Simulation summary

compound & symmetry & method & remark & result & expt. \\
\hline
HgSO4 & Pmn21 & optB86b-vdW & - & lattice parameter a 6.624 Å; unit-cell parameter b 4.816 Å; cell parameter along the c axis 4.878 Å & a = 6.572, b = 4.778, c = 4.812 Å (diffraction, on the paper's own axes) \\
Ga4SnS7 & Pc & rev-vdW-DF2 & - & lattice parameter a 7.301 Å; unit-cell parameter b 6.389 Å; cell parameter along the c axis 12.488 Å; β 106.73 degrees & a = 7.269, b = 6.361, c = 12.408 Å (293 K, X-ray diffraction, on the paper's own axes) \\
B1 lanthanum monoselenide & - & DFT-PBE & - & lattice parameter a 6.106 Å & a = 6.066 Å (NaCl type) \\
cubic silicon diphosphide & - & AM05 & - & lattice parameter a 5.680 Å & a = 5.691 Å (diffraction) \\
MnP-type rhodium germanide & - & r2SCAN+rVV10 & - & lattice parameter a 5.652 Å; unit-cell parameter b 3.288 Å; cell parameter along the c axis 6.425 Å & a = 5.704, b = 3.215, c = 6.504 Å (orthorhombic MnP-type, Pnma setting, single crystal X-ray diffraction, on the paper's own axes) \\
sillenite-type Bi12GeO20 & - & revPBE & - & lattice parameter a 10.462 Å & a = 10.146 Å (single crystal) \\
Au2HfAl & Fm-3m & r2SCAN-L & - & lattice parameter a 6.602 Å & a = 6.55 Å (Cu2AlMn type, from two-phase alloy of this nominal composition, X-ray powder diffraction) \\
BaV2O6·H2O & P212121 & B3LYP & it relaxed far from the starting structure & lattice parameter a 7.471 Å; unit-cell parameter b 9.103 Å; cell parameter along the c axis 10.422 Å & - \\
BaSm2CuO5 & Pnma & B3LYP & - & lattice parameter a 12.483 Å; unit-cell parameter b 5.807 Å; cell parameter along the c axis 7.437 Å & a = 12.405, b = 5.744, c = 7.283 Å (diffraction, on the paper's own axes) \\
LaRh & Cmcm & DFT (r2SCAN) & - & lattice parameter a 3.972 Å; unit-cell parameter b 11.518 Å; cell parameter along the c axis 4.130 Å & - \\
Lu5Sn3 & P63/mcm & BEEF-vdW & - & lattice parameter a 8.797 Å; cell parameter along the c axis 6.394 Å & - \\
La3Se4 & I-43d & r2SCANh & - & lattice parameter a 9.093 Å & a = 9.06 Å (diffraction) \\
sodium metaborate & R-3c & vdW-DF2 & - & lattice parameter a 12.004 Å; cell parameter along the c axis 6.510 Å & a = 11.93, c = 6.46 Å \\
kyawthuite (BiSbO4) & C2/c & HSE06+D3 & - & lattice parameter a 11.931 Å; unit-cell parameter b 4.869 Å; cell parameter along the c axis 5.422 Å; β 105.69 degrees & b = 4.889 Å (powder XRD, on the paper's own axes) \\
Rb3Sb2Br9 & P-3m1 & DFT (r2SCAN) & - & lattice parameter a 7.867 Å; cell parameter along the c axis 9.695 Å & a = 7.939, c = 9.718 Å (diffraction) \\
LaAuSb2 & P4/nmm & r2SCAN0 & - & lattice parameter a 4.409 Å; cell parameter along the c axis 10.773 Å & a = 4.436, c = 10.432 Å (diffraction) \\